Simulation summary

At the GGA-PBE level, O$_{6}$Si$_{2}$Sn (space group C2) (-0.5% uniaxial strain along [100]) shows an atomic volume of 14.8 Å³/atom. At the GGA-PBE level, BaH$_{2}$ (space group Pnma) shows an atomic volume of 18.5 Å³/atom. Measurements on it find a volume of 18.54 Å³/atom (diffraction). At the PET-OMat-S (machine-learned potential) level, CuInTb (space group P-62m) (-1.5% biaxial strain in the (0001) plane) shows an atomic volume of 21.1 Å³/atom. According to GGA-PBE, TiPtSi (space group F-43m) (-0.8% biaxial strain in the (001) plane) has an atomic volume of 17.0 Å³/atom. At the PET-OMAD-S (machine-learned potential) level, Ti3Ir3GeSi2 (space group P-6) (+1% biaxial strain in the (0001) plane) shows an atomic volume of 14.6 Å³/atom. At the r²SCAN level, CdHgSe$_{2}$ (space group P-4m2) (+1% biaxial strain in the (001) plane) shows an atomic volume of 29.5 Å³/atom. According to LDA, CaCr4S8 (space group R-3m) (no spin) has an atomic volume of 17.6 Å³/atom. According to LDA, CuO (space group P63/mmc) (+2% biaxial strain in the (0001) plane) (remark: doubtful: it relaxed to a cell whose proportions differ from the given one's by over 8%) has an atomic volume of 11.2 Å³/atom. In experiments on unstrained CuO (C2/c), the volume is 10.13 Å³/atom (diffraction). At the PET-OMat-S (machine-learned potential) level, Sn3C2Ge (space group P63mc) shows an atomic volume of 20.3 Å³/atom. At the r²SCAN level, Nb2Se3 (space group P21/m) shows an atomic volume of 20.6 Å³/atom. Experimentally, it has a volume of 20.02 Å³/atom (diffraction). At the PET-MAD-S 1.6 (machine-learned potential) level, klockmannite CuSe (space group P63/mmc) shows an atomic volume of 19.9 Å³/atom. When it is measured, the volume is 19.31 Å³/atom (diffraction). At the PET-OMat-S (machine-learned potential) level, Cu$_{2}$MgSnTe$_{4}$ (space group I-4) shows an atomic volume of 30.7 Å³/atom. At the rigid-ion Morse (force field) level, MgCoO2 (space group Pmn21) (+2% biaxial strain in the (010) plane) shows an atomic volume of 12.2 Å³/atom. According to MACE-MPA-0 (machine-learned potential), HfAuTeSe (space group R3m) (at 8 GPa) has an atomic volume of 21.4 Å³/atom. According to rev-vdW-DF2, NbW$_{2}$ (space group Fmmm) has an atomic volume of 16.5 Å³/atom. At the SevenNet-0 (machine-learned potential) level, Ge$_{2}$HfO$_{8}$Zr (space group C222) shows an atomic volume of 12.8 Å³/atom.